Simulation summary

tetragonal ordered Si0.5Ge0.5 (space group I-4m2, No. 119) was studied in SevenNet-l3i5 (machine-learned potential), where its mean atomic volume equals 17.3 Å3/atom.
AlIn3Sb2As2 (space group Pm) was studied in PBEsol, where its mean atomic volume equals 29.9 Å3/atom.
NbZrCrN3 (space group I4mm) (+1% biaxial strain in the (001) plane) was studied in PBE, where its mean atomic volume equals 11.0 Å3/atom.
Within PET-OMat-S (machine-learned potential), rhombohedral F6NiPt (space group R-3, No. 148) (-1.5% biaxial strain in the (0001) plane) is found to have a mean atomic volume of 12.5 Å3/atom. When unstrained F6NiPt (R-3) is measured, the volume is 12.00 Å³/atom (diffraction).
cubic NNb (space group Fm-3m, No. 225) was studied in PBEsol, where its mean atomic volume equals 10.5 Å3/atom. Experimentally, it has a volume of 10.52 Å³/atom (diffraction).
Within PBE, epsilon-NTi2 (space group P4_2/mnm, No. 136) is found to have a mean atomic volume of 12.4 Å3/atom. In the lab, NTi2 (P42/mnm) shows a volume of 12.37 Å³/atom (diffraction).
Within PBEsol, monoclinic ordered Hf0.5Zr0.5O2 (space group Pc, No. 7) (-1.6% uniaxial strain along [001]) is found to have a mean atomic volume of 11.0 Å3/atom.
Within GFN1-xTB (tight binding), Si (space group I-43m) (+1.2% uniaxial strain along [001]) is found to have a mean atomic volume of 24.3 Å3/atom. Experimentally, unstrained Si (Fd-3m) has a volume of 20.02 Å³/atom (diffraction).
B2 LuAu (space group Pm-3m) was studied in WC, where its mean atomic volume equals 21.1 Å3/atom. As measured, it has a volume of 21.35 Å³/atom (diffraction).
Within LDA, KI (space group Fm-3m) (at 1.5 GPa) is found to have a mean atomic volume of 36.9 Å3/atom. As measured, KI (Fm-3m) at ambient pressure has a volume of 43.78 Å³/atom (diffraction).
Within MACE-MPA-0 (machine-learned potential), hexagonal MoN2V (space group P6_3/mmc, No. 194) (-0.8% biaxial strain in the (0001) plane) is found to have a mean atomic volume of 9.3 Å3/atom.
Within r2SCAN, Si5Ge3 (space group P-43m) (at 2 GPa) is found to have a mean atomic volume of 20.6 Å3/atom.
Heusler Au2InTb was studied in MACE-MPA-0 (machine-learned potential), where its mean atomic volume equals 21.6 Å3/atom. As measured, Au2InTb (Fm-3m) has a volume of 20.65 Å³/atom (diffraction).
monoclinic LaLuSe3 (space group P2_1/m, No. 11) was studied in MACE-MPA-0+D3(BJ) (machine-learned potential) (remark: doubtful: it relaxed to a cell whose proportions differ from the given one's by over 8%), where its mean atomic volume equals 27.6 Å3/atom.
Within PBEsol, monoclinic ordered In0.5Ga0.5P0.5As0.5 (space group Cm, No. 8) (-0.75% uniaxial strain along [010]) is found to have a mean atomic volume of 23.8 Å3/atom.
cubic TeZn (at 1 GPa) was studied in PBE, where its mean atomic volume equals 28.9 Å3/atom. When TeZn (F-43m) at ambient pressure is measured, the volume is 28.08 Å³/atom (diffraction).
tetragonal GaSb (space group I-4m2, No. 119) (-1.5% uniaxial strain along [110]) was studied in PBEsol, where its mean atomic volume equals 22.6 Å3/atom.
Within LAK, wurtzite MgTe (space group P6_3mc, No. 186) is found to have a mean atomic volume of 34.7 Å3/atom. In the lab, it shows a volume of 32.42 Å³/atom (diffraction).
Within PBE+U, orthorhombic F6InNiRb (space group Imma, No. 74) is found to have a mean atomic volume of 17.4 Å3/atom.
Within PBEsol, GdTaO4 (space group P2/c) (+1.5% biaxial strain in the (100) plane) is found to have a mean atomic volume of 12.7 Å3/atom. When unstrained GdTaO4 (P2/c) is measured, the volume is 12.61 Å³/atom (diffraction).
MgZnTi2O6 (space group R3) was studied in MACE-MPA-0 (machine-learned potential), where its mean atomic volume equals 10.6 Å3/atom.
Within PBE, orthorhombic CNTa2 (space group Pmmm, No. 47) (Pmmm order) is found to have a mean atomic volume of 11.1 Å3/atom.
Within PBE+D3(BJ), monoclinic As2BIn4Sb3 (space group Cm, No. 8) is found to have a mean atomic volume of 28.8 Å3/atom.
Within PBEsol, orthorhombic AlAs2B (space group I2_12_12_1, No. 24) is found to have a mean atomic volume of 17.9 Å3/atom.
trigonal C3GeSi3Sn (space group P3m1, No. 156) was studied in TPSS, where its mean atomic volume equals 14.2 Å3/atom.
Within LDA, GaBS2 (space group P-6m2) (+2.4% biaxial strain in the (0001) plane) is found to have a mean atomic volume of 17.2 Å3/atom.
Within LDA, rhombohedral AgNi (space group R-3m, No. 166) is found to have a mean atomic volume of 13.1 Å3/atom.
monoclinic ordered SnS1.25Se0.5Te0.25 (space group Cm, No. 8) (+2.25% biaxial strain in the (001) plane) was studied in PET-MAD-S 1.6 (machine-learned potential), where its mean atomic volume equals 26.6 Å3/atom.
Within PBEsol, trigonal BInNP (space group P3m1, No. 156) is found to have a mean atomic volume of 13.7 Å3/atom.
B3 BeSe (-1.2% uniaxial strain along [111]) was studied in rSCAN, where its mean atomic volume equals 17.0 Å3/atom.
hexagonal AlNi (space group P-6m2, No. 187) was studied in PET-OMat-S (machine-learned potential), where its mean atomic volume equals 12.5 Å3/atom. Experimentally, AlNi (Pm-3m) has a volume of 11.96 Å³/atom (diffraction).
Within LDA, orthorhombic Mo3S2Te6V (space group Pmm2, No. 25) (+1.5% biaxial strain in the (010) plane) is found to have a mean atomic volume of 23.1 Å3/atom.